Crystal  Space group  System  Functional  Remark  Result  measured
Ca2BeN2  C2/m  temperature: 300  Boltzmann equation in the hybrid HSE06  -  average lattice thermal conductivity at 300 K (HSE06) 7.45 W/m-K; lattice contribution to the thermal conductivity at 300 K, minimized over direction (Boltzmann equation, HSE06 hybrid functional) 5.57 W/m-K; lattice thermal conductivity anisotropy ratio κ_max/κ_min at 300 K (BTE, HSE06) 1.51; average fractional linewidth Γ/ω at T = 300 K from the HSE06 phonon BTE 1.75 %; fractional contribution of the wave-like channel to κph at T = 300 K (BTE, HSE06 force constants) 4.11 %  -
Y3Ni6Zn2  Im-3m  -  r2SCAN meta-GGA  -  G 55 GPa; Young's modulus 141 GPa  -
GaYN2  Pmma, no. 51  -  r2SCAN meta-GGA  -  formation enthalpy -1.01 eV atom⁻¹  -
CaRh2  Fd-3m  -  r2SCAN meta-GGA  the magnetic order is undecided  net magnetization 0.15 Bohr magnetons per atom  -
NbMgLaSrO6(001) slab  Pc, no. 7  -  r2SCAN meta-GGA  -  specific surface energy 1.34 J/m2  -
calcite-type gallium borate  -  carriers: electrons  a model fitted to full electron-phonon transport (PBEsol, on bands fitted to HSE06's)  -  peak directionally averaged thermoelectric power factor for electrons, predicted by a model fit to full matrix elements 3.5 μW/(cm K²)  -
LuPrO3 perovskite  -  -  DD-RSH-CAM  4f levels left out  theoretical smallest vertical gap relative to the band gap Eg, both from DD-RSH-CAM 0.00 eV  -
MgCd2(PO4)2  P-1  -  r²SCAN+U  -  atomic volume 12.9 A^3/atom  -
Ge2TeSe  R3m, no. 160  -  r²SCAN+rVV10  -  bulk modulus B0 39 GPa  Ge2TeSe (alloy, R3m): bulk modulus 43 GPa (synchrotron powder XRD in a diamond anvil cell)
Sn2HgMgP4  I-4, no. 82  -  HSE06+D3  -  net magnetization 0.00 Bohr magnetons per atom  -
Y2Mo3Ge4  P21/c  (110) surface  r2SCAN meta-GGA  -  specific surface energy 1.72 J/m2  -
PbSnO4  I-4  -  r2SCAN meta-GGA  -  density 5.10 g/cm^3; energy above the convex hull of competing phases 433 meV atom⁻¹; cohesive energy (E_coh) 3.89 eV atom⁻¹  -
Sr3Ag4Ga4  Immm  (100) surface  r2SCAN meta-GGA  -  work function 3.59 eV  -
CuPt-ordered GaAlAs2  R3m  -  phonons at Γ and the response to a field (r²SCAN)  -  static dielectric constant used in AMSET 11.8; effective polar-optical-phonon (POP) energy 40 meV  -
ZnTi3O(100) slab  Pm-3m, no. 221  -  r2SCAN meta-GGA  -  specific surface energy 1.59 J/m2  -
Ir2MgPa2  P4/mbm, no. 127  -  r2SCAN meta-GGA  -  G 39 GPa; Young's modulus 108 GPa  -
Ruddlesden-Popper ZrBa2O4  I4/mmm, no. 139  -  r²SCANh  -  formation enthalpy -3.40 eV atom⁻¹  -
Mg2SbN3  C2/m, no. 12  -  HSE06 hybrid DFT  -  atomic volume 10.6 A^3/atom  -
Zn3Mg2SeS4  Cm, no. 8  -  r²SCAN+rVV10  -  formation enthalpy -1.20 eV atom⁻¹  -
AlCd2AgS4  Pmn2_1, no. 31  temperature: 300  Boltzmann equation in r²SCAN+rVV10  -  mean κ_lat at T = 300 K obtained by solving the phonon Boltzmann equation with r2SCAN force constants 1.62 W/m-K; lattice contribution to the thermal conductivity along the least conducting axis at 300 K, calculated by solving the BTE with the r²SCAN functional 1.48 W/m-K; κL,max/κL,min at 300 K (r2SCAN, BTE) 1.20; r2SCAN Boltzmann-equation mean phonon linewidth relative to frequency at 300 K 2.67 %; ratio of coherence conductivity κc to total lattice thermal conductivity κL at 300 K (BTE with the r2SCAN functional) 6.77 %  -
Fe2SiSe4  Pnma, no. 62  temperature: 300, grain: 50, mass of: Se, mass: 32.1  Boltzmann equation in r²SCAN, with Se's mass set to 32.1  without scattering by spins  orientation-averaged phonon thermal conductivity at 300 K from the Boltzmann transport equation using r²SCAN and a modified mass for one element 2.34 W/m-K; largest principal value of the r2SCAN BTE lattice thermal conductivity tensor at 300 K with the mass of one element artificially altered 3.00 W/m-K; r2SCAN BTE phonon thermal conductivity κph in the direction of poorest heat conduction at 300 K, with one element assigned a different mass 1.63 W/m-K; lattice thermal conductivity anisotropy κ_max/κ_min at 300 K with one element's mass changed (BTE, r2SCAN) 1.84; orientationally averaged lattice thermal conductivity κl at 300 K with monoisotopic elements and mass substitution on one species (Peierls–Boltzmann equation, r2SCAN) 2.36 W/m-K; r2SCAN phonon thermal conductivity in the a direction at 300 K from Boltzmann transport theory with one element's mass artificially altered 1.63 W/m-K  -
cubic LAO  Pm-3m, no. 221  -  r2SCAN meta-GGA  -  net magnetization 0.00 Bohr magnetons per atom  -
ZnCaGe2  P-3m1, no. 164  -  r2SCAN meta-GGA  -  atomic volume 21.8 A^3/atom  -
Li2SiSe3  Cmc21  -  r2SCAN meta-GGA  -  bulk modulus B0 32 GPa  -